Calculated properties

Task: estimate the MACE-MPA-0 (machine-learned potential) result for Pt7Al (Fm-3m).
Answer: energy of formation -0.4 eV per atom

Q: What does PET-OMAD-S (machine-learned potential) give for InPd3Sn2 (P6/mmm, #191) (P6/mmm-ordered, unlike-pair fraction 30%)?
A: The energy of formation is -0.5 eV per atom.

Q: What does SevenNet-l3i5 (machine-learned potential) give for Re3Sb2V3 (R32, #155)?
A: The energy of formation is 0.1 eV per atom.

Task: estimate the r2SCAN+D3(BJ)-ATM result for low quartz (O2Si).
Answer: energy of formation -3.0 eV per atom
Experimentally, it has a formation enthalpy of -910.6 kJ/mol (298.15 K, CODATA key value).